First-principles data

1. NaLiMn$_2$Br$_6$ (space group R3): r²SCAN+U+rVV10 hole effective mass in the ab plane 4.0 m₀, effective hole mass along the crystallographic c axis 2.9 m₀
2. C4H9Li2MoNO9 (space group C2/m): r²SCAN+U+rVV10 mean Bader charge on lithium atoms 0.91 e, mean Bader charge on molybdenum atoms 2.76 e, mean Bader charge on carbon atoms 1.02 e, mean Bader charge on oxygen atoms -1.20 e, mean Bader charge on nitrogen atoms -1.16 e, mean Bader charge on hydrogen atoms 0.37 e
3. Ba$_2$Ag$_4$Sb$_3$As (space group P$\bar{4}$m2): r²SCAN+rVV10 real permittivity ε′ at 633 nm 8.2, Im(ε) at 633 nm 6.2
4. TiPdZn (space group I4mm): r2SCAN meta-GGA C$_{11}$ 164 GPa, C$_{12}$ 157 GPa, C$_{13}$ 117 GPa, C$_{33}$ 224 GPa, C$_{44}$ 75.4 GPa, C$_{66}$ 120 GPa
5. LiHoP4O12 (space group C2/c): r2SCAN meta-GGA cell volume per atom 12 Å3/atom [observed: volume = 12.31 Å³/atom (293 K, diffraction)]
6. Cr$_2$SeSCl$_2$ (space group Pmm2): r²SCAN+rVV10 shifted to the HSE06 gap n(0) 2.82, electronic dielectric constant 7.96, long-wavelength Δn 0.956, Δn(589 nm) 0.487, direct absorption edge (α = 1 μm⁻¹) 1.46 eV, calculated absorption onset energy minus bandgap 0.10 eV
7. Ti$_3$Fe$_4$Zn (space group P4/mmm): r2SCAN meta-GGA interband imaginary permittivity ε″ at 0.5 eV 75, interband imaginary permittivity ε″ at 0.75 eV 51, interband imaginary permittivity ε″ at 1 eV 35, interband imaginary permittivity ε″ at 1.25 eV 25, interband imaginary permittivity ε″ at 1.5 eV 18, interband imaginary permittivity ε″ at 2 eV 17
8. Mo$_2$TeSe$_2$S (space group P3m1): r²SCAN+rVV10 total DOS at the Fermi energy calculated with SOC 0.07 per eV per atom
9. Fr$_2$ReBr$_6$ (space group Fm$\bar{3}$m): HSE06 hybrid DFT calculated minimum vertical gap between the valence and conduction bands 2.87 eV
10. CuZnAl (space group Imm2): r2SCAN meta-GGA first-neighbor distance r(Zn–Al) 2.55 angstrom, first-neighbor distance r(Cu–Zn) 2.61 angstrom
11. YSc2Pt9 (space group P4/mmm): r2SCAN meta-GGA (remark: metallic, and in good metals electrons carry most of the heat) bulk-to-shear modulus ratio 2.35, P-wave velocity V$_P$ 4.42 km s⁻¹, v$_t$ 2.30 km s⁻¹, average sound velocity 2.57 km s⁻¹, θ$_{Debye}$ 303 K, minimum phonon thermal conductivity 0.78 W/(m K)
12. Mg2HfTiN4 (space group P2/m): r2SCAN meta-GGA C$_{46}$ -28.3 GPa